Simulation summary

r²SCAN run on hexagonal NiScP (space group P-6m2) finished: bandwidth of hyperbolic dispersion = 0.00 eV, C*ab = 17, CIE L* = 73, CIE a* = 2, CIE b* = 17, minimum principal-axis plasma energy ħω_p,min = 4.15 eV
r²SCAN run on tetragonal CdPdZr4 (space group P4/mmm) finished: volume per atom = 21.3 Å^3/atom
r2SCAN+rVV10 run on Rb4PdBr2 (space group I-42d) finished: formation energy from the elements = -1.07 eV per atom
HSE run on monoclinic LiGe2As3 (space group Cc) finished: computed minimum direct band gap = 1.01 eV
r²SCAN run on VSi2 (space group I4/mmm) finished: calculated density = 4.72 g/cm3, signed distance to the hull of all other phases (positive above) = 74 meV atom⁻¹, cohesive energy per atom = 5.06 eV per atom, density of states at the Fermi level = 0.38 per eV per atom; vs experiment: VSi2 (P6222): density 4.6 g/cm³ (300 K)
HSE run on SrS (space group Pm-3m) finished: computed minimum direct band gap = 2.85 eV, calculated density = 4.11 g/cm3, signed distance to the hull of all other phases (positive above) = 306 meV atom⁻¹; vs experiment: SrS (Fm-3m): density 3.643 g/cm³; SrS (NaCl structure, Fm-3m): smallest direct gap 4.83 eV (2 K, at X)
r2SCAN+rVV10 run on hexagonal Mo3TlSe3 (space group P6_3/m) finished: formation energy from the elements = -0.57 eV per atom
Boltzmann equation in PET-MAD, on a structure that the potential relaxed and DFT didn't run on Na2Al2B2O7 (space group P21/c), temperature: 300 finished: average phonon broadening relative to mode frequency at room temperature from the BTE with a machine-learning force field = 8.7 %
phonons alone in PBEsol, at 300 K run on ThSi2-type YSi2 (space group I41/amd) finished: 300 K mean free path of conduction electrons = 5.1 nm
r2SCAN, of the electrons alone, at long wavelengths run on tetragonal erbium orthovanadate (space group I4_1/a) finished: optical refractive index = 2.162, optical birefringence = 0.103
r2SCAN+rVV10 run on rhombohedral RuRaCl6 (space group R-3m) finished: volume per atom = 25.8 Å^3/atom
HSE run on tetragonal Cs2N3Cl (space group P4/mmm) finished: computed minimum direct band gap = 5.16 eV
r²SCAN run on tetragonal PbLi2GeO4 (space group I-42m) finished: maximum electromechanical coupling coefficient k_t² = 4.8 %, maximum longitudinal piezoelectric stress coefficient = 1.47 C m⁻², largest thin-film transverse piezoelectric coefficient e31,f = 3.31 C m⁻², maximum piezoelectric energy-harvesting FOM (e31,f)²/(ε_0ε_r) = 29.6 GPa, hydrostatic piezoelectric strain constant = 0.0 pC/N, maximum thickness-shear mode (TSM) coupling k² = 52.0 %
HSE06+D3 run on trigonal Rb6OSe2 (space group P-3) finished: volume per atom = 30.8 Å^3/atom
r²SCAN run on Sc3Ir3SiP2 (space group P-62m) finished: total magnetic moment per atom = 0.00 Bohr magnetons per atom
r²SCAN run on orthorhombic TiSF (space group Pmmn) finished: minimum principal-axis plasma energy ħω_p,min = 0.24 eV, flat-surface absorptance averaged over the solar spectrum = 62 %, Q_LSP (−ε′/ε″) at 633 nm = 0.00, power reflection coefficient at 633 nm = 40 %, T_vis (daylight, 10 nm thick film) = 70 %, polarization-dependent reflectance difference (633 nm) = 55 points
r2SCAN+rVV10 run on tetragonal CrCsH3 (space group I4/mcm) finished: formation energy from the elements = -0.07 eV per atom
r2SCAN, of the electrons alone, at long wavelengths run on monoclinic Zr2MgN2I4 (space group C2/m) finished: optical birefringence = 0.404, optical refractive index = 2.322
GGA-PBEsol run on LiCuGa (space group P63/mmc) finished: total magnetic moment per atom = 0.00 Bohr magnetons per atom
r²SCAN run on monoclinic Ag2TmAsSe4 (space group P2) (remark: 4f moments left out) finished: total magnetic moment per atom = 0.00 Bohr magnetons per atom
HSE run on rhombohedral silver indium sulfide (space group R-3m) finished: computed Eg = 0.91 eV; vs experiment: AgInS2 (I-42d): band gap 1.87 eV (300 K)
r²SCAN run on hexagonal Re3B4C (space group P-6m2) finished: calculated density = 13.72 g/cm3, signed distance to the hull of all other phases (positive above) = 36 meV atom⁻¹, cohesive energy per atom = 7.20 eV per atom, density of states at the Fermi level = 0.22 per eV per atom
r²SCAN run on hexagonal AlBeTh2Si2 (space group P-6m2) finished: total magnetic moment per atom = 0.00 Bohr magnetons per atom
r2SCAN+rVV10 run on orthorhombic TaRb3O4 (space group Pmn2_1) finished: volume per atom = 23.8 Å^3/atom